{"compound": "8H-ZnS", "system": "at 3 GPa", "method": "PET-OMAD-S (machine-learned potential)", "average volume per atom [Å3/atom]": 18.5, "experiment": "ZnS (8-layer polytype, P63mc) at ambient pressure: volume = 19.71 Å³/atom (diffraction)"}
{"compound": "Lu2ScInO", "space_group": "P4/mmm", "method": "DFT (PBEsol)", "remark": "without LO-TO splitting", "highest-frequency Γ mode without LO–TO splitting [cm-1]": 443}
{"compound": "MnGa", "space_group": "P2_13", "system": "at 15 GPa", "method": "DFT (PBEsol)", "remark": "without LO-TO splitting", "highest-frequency Γ mode without LO–TO splitting [cm-1]": 355}
{"compound": "SrTe", "space_group": "P6_3/mmc", "method": "DFT (r2SCAN)", "average volume per atom [Å3/atom]": 38.2}
{"compound": "In2Al3P4Sb", "space_group": "R3m", "system": "-1% biaxial strain in the (11-20) plane", "method": "hybrid DFT (HSE06)", "computed band gap [eV]": 1.16}
{"compound": "GaAlN2", "space_group": "P4/nmm", "system": "+3% shear strain between [110] and [001]", "method": "DFT (r2SCAN)", "lowest ω_opt(Γ) (< 0 if imaginary) [cm-1]": 170.8, "orientation-averaged phonon thermal conductivity at 300 K [W m⁻¹ K⁻¹]": 19.40, "κph(300 K) perpendicular to the c axis [W m⁻¹ K⁻¹]": 21.86, "κL along the c axis at 300 K [W m⁻¹ K⁻¹]": 14.47, "directionally averaged lattice thermal conductivity at 300 K without isotope scattering [W m⁻¹ K⁻¹]": 19.50}
{"compound": "TaRuCoAl", "space_group": "P4mm", "method": "hybrid DFT (HSE06)", "remark": "doubtful: it includes the strain energy of another functional's geometry", "enthalpy of formation [eV/atom]": -0.47}
{"compound": "W2B", "space_group": "I4/mcm", "system": "+1.5% biaxial strain in the (110) plane", "method": "AM05", "density of states within about 0.2 eV of the Fermi energy [states/eV per atom]": 0.576}
{"compound": "MgGaAl", "space_group": "I4mm", "method": "hybrid DFT (HSE06)", "remark": "without LO-TO splitting", "highest-frequency Γ mode without LO–TO splitting [cm-1]": 254}
{"compound": "SrCaAuSb", "space_group": "F-43m", "method": "hybrid DFT (HSE06)", "computed smallest valence-to-conduction band gap at the same k-point [eV]": 0.702}
{"compound": "Au2AgGa2", "space_group": "P-3m1", "method": "DFT (PBEsol)", "bulk modulus [GPa]": 105}
{"compound": "Mg4SSe2Te", "space_group": "P-4m2", "system": "+1.6% uniaxial strain along [110], other dimensions held", "method": "DFT (r2SCAN)", "strain energy [meV per atom]": 1.383, "longitudinal stress in uniaxial tension (+) or compression (−) [GPa]": 1.021}
{"compound": "BaSrCl4", "space_group": "R-3m", "method": "DFT (r2SCAN)", "average volume per atom [Å3/atom]": 30.7}
{"compound": "Mg2CoZn3", "space_group": "R-3m", "method": "DFT (PBEsol)", "enthalpy of formation [eV/atom]": -0.16}
{"compound": "VTi2SiC4", "space_group": "P3m1", "system": "on the lattice of WTi2SiC4", "method": "DFT (r2SCAN)", "lowest ω_opt(Γ) (< 0 if imaginary) [cm-1]": 90.03}
{"compound": "Mg3BeP2O", "space_group": "P4/mmm", "method": "hybrid DFT (HSE06)", "electron effective mass m* [m0]": 0.38}
{"compound": "LuGeTe", "space_group": "P4/nmm", "system": "on the lattice of ScGeTe", "method": "DFT (PBEsol)", "room-temperature resistivity [uOhm cm]": 24.0}
{"compound": "CaTl2SnSe4", "space_group": "I-42m", "method": "DFT (PBEsol)", "enthalpy of formation [eV/atom]": -0.74}
{"compound": "Sn2Ge3S2Te3", "space_group": "Cm", "system": "+0.5% uniaxial strain along [100]", "method": "hybrid DFT (HSE06)", "remark": "doubtful: two programs disagree under PBEsol", "largest Ge–ligand distance in the first coordination shell [Å]": 3.335}
{"compound": "Sr3CaRu4P4", "space_group": "I4mm", "method": "PET-OMat-S (machine-learned potential)", "Debye characteristic temperature from elastic data [K]": 287.9}
{"compound": "Hg3Se2Te", "space_group": "Pmm2", "method": "PET-OMat-S (machine-learned potential)", "remark": "without LO-TO splitting", "highest-frequency Γ mode without LO–TO splitting [cm-1]": 155}
{"compound": "AgAlSnS4", "space_group": "I-4", "system": "+1.6% biaxial strain in the (001) plane, other dimensions held", "method": "DFT (r2SCAN)", "static dielectric constant κ": 8.4}
{"compound": "CoCu2", "space_group": "P-62m", "method": "hybrid DFT (HSE06)", "average volume per atom [Å3/atom]": 12.4}
{"compound": "Mo4PdSi5", "space_group": "P4/mmm", "method": "DFT (PBEsol)", "average volume per atom [Å3/atom]": 13.8}
{"compound": "MnAsS4", "space_group": "C2/m", "method": "r2SCAN+rVV10", "lowest ω_opt(Γ) (< 0 if imaginary) [cm-1]": 130.5}
{"compound": "wurtzite AlN", "space_group": "P6_3mc", "system": "-0.75% biaxial strain in the (11-20) plane", "method": "DFT (LDA)", "strain energy [meV per atom]": 1.706, "avg. in-plane stress (+ = tension) [GPa]": -3.081}
{"compound": "RbCdGaBr6", "space_group": "P312", "system": "on the lattice of RbCdInBr6", "method": "DFT (r2SCAN)", "computed band gap [eV]": 2.89}
{"compound": "GeSi2", "space_group": "I-4m2", "system": "-1% biaxial strain in the (001) plane", "method": "DFT (LDA)", "computed smallest valence-to-conduction band gap at the same k-point [eV]": 0.582}
{"compound": "MgCuSi", "space_group": "P4/nmm", "method": "M06-SX", "computed band gap [eV]": 0.00}
{"compound": "BaZnBO3F", "space_group": "P-6", "system": "+3% biaxial strain in the (11-20) plane, other dimensions held", "method": "DFT (PBEsol)", "lowest ω_opt(Γ) (< 0 if imaginary) [cm-1]": 87.43, "orientationally averaged electronic relative permittivity εr,∞": 3.068, "static refractive index n(0) averaged over directions": 1.752}
{"compound": "PbCd2SeTe2", "space_group": "P3m1", "system": "on the lattice of PbGe2SeTe2", "method": "optB86b-vdW", "density of states within about 0.2 eV of the Fermi energy [states/eV per atom]": 0.175}
{"compound": "Sc2InGaN4", "space_group": "C2/m", "method": "DFT (PBEsol)", "average volume per atom [Å3/atom]": 11.1}